Q: What does r²SCAN give for the Mg_Sn defect in hexagonal ordered Ti2CGe0.5Sn0.5 (space group P-6m2, #187) (1 in 4)?
A: The lattice constant a is 3.113 Å, the lattice constant c is 13.42 Å, the mean distance from the doped site to its 12 nearest neighbours is 3.049 Å and the change in volume per atom is -0.009 %.

Q: What does r²SCAN give for Ga4As3Sb (space group I-42m)?
A: The lattice constant a is 5.787 Å and the lattice constant c is 11.56 Å.

Task: estimate the r²SCAN result for the Cr_As defect in famatinite-type Cu3AsSe4 (1 in 4).
Answer: lattice constant a 5.537 Å, lattice constant c 11.07 Å, mean distance from the doped site to its 4 nearest neighbours 2.378 Å and change in volume per atom -0.961 %

Q: What does r²SCAN give for Y substituting for Sr (site 3 of 3) in SrSiO3 (space group P-1) (1 in 6)?
A: The lattice constant a is 6.958 Å, the lattice constant b is 6.962 Å, the lattice constant c is 9.661 Å, the mean distance from the doped site to its 6 nearest neighbours is 2.410 Å and the change in volume per atom is -0.706 %.

Task: estimate the r²SCAN result for monoclinic Ga14Al2SiAs15 (space group C2, #5).
Answer: lattice constant a 15.96 Å, lattice constant b 11.35 Å and lattice constant c 8.966 Å

Q: What does r²SCAN give for the Ta_Cu defect in stannite Cu2HgGeS4 (space group I-42m, #121) (1 in 8)?
A: The lattice constant a is 5.469 Å, the lattice constant c is 11.12 Å, the mean distance from the doped site to its 4 nearest neighbours is 2.313 Å and the change in volume per atom is 4.436 %.

Task: estimate the r²SCAN result for Si7C3 (space group Cm).
Answer: lattice constant a 11.31 Å, lattice constant b 3.323 Å and lattice constant c 8.516 Å

As measured, EuCl2 (Pnma) has a = 7.526 Å (powder XRD, on the paper's own axes) and a density of 4.856 g/cm³ (PbCl2 type, 298 K, X-ray diffraction).
Q: What does PBEsol give for EuCl2 (space group Pnma)?
A: The lattice constant a is 7.362 Å, the lattice constant b is 4.401 Å, the lattice constant c is 8.831 Å, the density is 5.174 g/cm³, the mean distance to the nearest neighbour is 2.899 Å and the shortest distance between two atoms is 2.858 Å.

Q: What does HSE06 give for orthorhombic ordered FrBr0.8I0.2 (space group Immm, #71)?
A: The lattice constant a is 5.359 Å, the lattice constant b is 7.618 Å, the lattice constant c is 26.86 Å, the density is 4.731 g/cm³, the mean distance to the nearest neighbour is 3.753 Å and the shortest distance between two atoms is 3.727 Å.

Q: What does r²SCAN give for the Ga_Al defect in tetragonal LaYAl2 (space group P4/mmm, #123) (1 in 16)?
A: The lattice constant a is 3.705 Å, the lattice constant c is 7.413 Å, the mean distance from the doped site to its 13 nearest neighbours is 3.368 Å and the change in volume per atom is -0.149 %.

Q: What does r²SCAN give for the Ge_As defect in tetragonal ordered KCaP0.5As0.5 (space group P4mm, #99) (1 in 4)?
A: The lattice constant a is 5.061 Å, the lattice constant c is 7.652 Å, the mean distance from the doped site to its 5 nearest neighbours is 3.077 Å and the change in volume per atom is 1.129 %.

Q: What does r²SCAN give for the O_S defect (site 1 of 2) in triclinic Sc6Ge2PS3 (space group P-1, #2) (1 in 9)?
A: The lattice constant a is 3.752 Å, the lattice constant b is 7.542 Å, the lattice constant c is 8.380 Å, the mean distance from the doped site to its 6 nearest neighbours is 2.534 Å and the change in volume per atom is -2.062 %.

Task: estimate the r²SCAN result for the As_Se defect in trigonal Sn3SeTe2 (space group P-3m1, #164) (1 in 4).
Answer: lattice constant a 4.394 Å, lattice constant c 10.80 Å, mean distance from the doped site to its 6 nearest neighbours 2.945 Å and change in volume per atom -1.308 %

Q: What does r²SCAN give for the Sn_Zn defect in hexagonal SrAu3Zn2 (space group P6/mmm, #191) (1 in 12)?
A: The lattice constant a is 5.865 Å, the lattice constant c is 4.117 Å, the mean distance from the doped site to its 6 nearest neighbours is 2.790 Å and the change in volume per atom is 1.579 %.

Q: What does r²SCAN give for the Ge_Si defect in chalcopyrite MgSiAs2 (1 in 16)?
A: The lattice constant a is 5.919 Å, the lattice constant c is 10.72 Å, the mean distance from the doped site to its 4 nearest neighbours is 2.431 Å and the change in volume per atom is 0.333 %.

Q: What does r²SCAN give for CuGe2As3 (space group Cm)?
A: The lattice constant a is 6.879 Å, the lattice constant b is 11.84 Å and the lattice constant c is 3.971 Å.

Task: estimate the PBEsol result for a (10-10) thin film of MgPd3Cu2 (about 7 Å thick ({211} on the underlying cubic axes)).
Answer: lattice constant a 4.253 Å, lattice constant b 5.216 Å, mean distance to the nearest neighbour 2.531 Å and height between the outermost atoms 5.869 Å

Task: estimate the r²SCAN result for the Co_Ru defect in orthorhombic RuAgCuO4 (space group Imma, #74) (1 in 4).
Answer: lattice constant a 5.609 Å, lattice constant b 5.951 Å, lattice constant c 9.871 Å, mean distance from the doped site to its 6 nearest neighbours 1.894 Å and change in volume per atom -2.765 %

Q: What does r²SCAN give for orthorhombic VIrRh4 (space group Cmmm, #65)?
A: The lattice constant a is 3.796 Å, the lattice constant b is 11.34 Å, the lattice constant c is 3.800 Å, the density is 13.30 g/cm³, the mean distance to the nearest neighbour is 2.639 Å and the mean distance from Ir to its 12 nearest neighbours is 2.657 Å.

Task: estimate the r²SCAN result for hexagonal ordered Ba0.5Ca0.5As (space group P-6m2, #187).
Answer: lattice constant a 4.771 Å, lattice constant c 6.406 Å, density 4.304 g/cm³, mean distance to the nearest neighbour 2.861 Å and shortest distance between two atoms 2.523 Å

Q: What does r²SCAN give for the Ag_Pd defect in orthorhombic PdAl2 (space group Pnma, #62) (1 in 8)?
A: The lattice constant a is 5.551 Å, the lattice constant b is 4.111 Å, the lattice constant c is 8.073 Å, the mean distance from the doped site to its 12 nearest neighbours is 2.819 Å and the change in volume per atom is 2.904 %.

Q: What does r²SCAN give for TiCu2 (space group P6/mmm)?
A: The lattice constant a is 4.219 Å and the lattice constant c is 2.522 Å.

Task: estimate the r²SCAN result for the I_Te defect (next to 3 Ca, 1 Pb and 2 Sr) in monoclinic SrCa2PbTe4 (space group P2/m, #10) (1 in 16).
Answer: lattice constant a 7.964 Å, lattice constant b 4.632 Å, lattice constant c 7.983 Å, mean distance from the doped site to its 6 nearest neighbours 3.396 Å and change in volume per atom 0.461 %

Q: What does r²SCAN give for the Si_Al defect (site 3 of 6) in monoclinic GaAl3N3P (space group Cm, #8) (1 in 12)?
A: The lattice constant a is 22.02 Å, the lattice constant b is 3.317 Å, the lattice constant c is 5.709 Å, the mean distance from the doped site to its 3 nearest neighbours is 1.805 Å and the change in volume per atom is -0.252 %.

Q: What does r²SCAN give for K substituting for La in fergusonite LaNbO4 (space group C2/c) (1 in 4)?
A: The lattice constant a is 7.332 Å, the lattice constant b is 11.59 Å, the lattice constant c is 5.172 Å, the mean distance from the doped site to its 8 nearest neighbours is 2.692 Å and the change in volume per atom is 1.519 %.

Task: estimate the PBEsol result for the S_O defect (4-fold site) in monoclinic GdO2 (space group C2/m, #12) (1 in 16).
Answer: lattice constant a 7.000 Å, lattice constant b 3.854 Å, lattice constant c 6.190 Å, mean distance from the doped site to its 4 nearest neighbours 2.536 Å and change in volume per atom 5.249 %

Q: What does r²SCAN give for orthorhombic LaCoPdP2 (space group Cmme, #67)?
A: The lattice constant a is 5.872 Å, the lattice constant b is 5.892 Å and the lattice constant c is 9.399 Å.

Task: estimate the r²SCAN result for the Mn_Al defect in chalcopyrite CuAlSe2 (1 in 8).
Answer: lattice constant a 5.588 Å, lattice constant c 11.13 Å, mean distance from the doped site to its 4 nearest neighbours 2.483 Å and change in volume per atom 0.543 %

Task: estimate the r²SCAN result for Ag2Cu3NiSn2 (space group Pmm2).
Answer: lattice constant a 4.420 Å, lattice constant b 5.509 Å and lattice constant c 5.056 Å

Task: estimate the HSE06 result for the Cl_Se defect in trigonal RbAg3Se2 (space group P-3m1, #164) (1 in 12).
Answer: lattice constant a 5.957 Å, lattice constant c 6.591 Å, mean distance from the doped site to its 3 nearest neighbours 2.873 Å and change in volume per atom 0.436 %

Q: What does PBEsol give for monoclinic La2YLuO6 (space group P21/c, #14)?
A: The lattice constant a is 5.810 Å, the lattice constant b is 6.010 Å and the lattice constant c is 10.20 Å.

Task: estimate the r²SCAN result for the B_Si defect (site 4 of 8) in monoclinic SnGeSi4 (space group Pm, #6) (1 in 16).
Answer: lattice constant a 6.798 Å, lattice constant b 3.921 Å, lattice constant c 9.851 Å, mean distance from the doped site to its 4 nearest neighbours 2.201 Å and change in volume per atom -3.908 %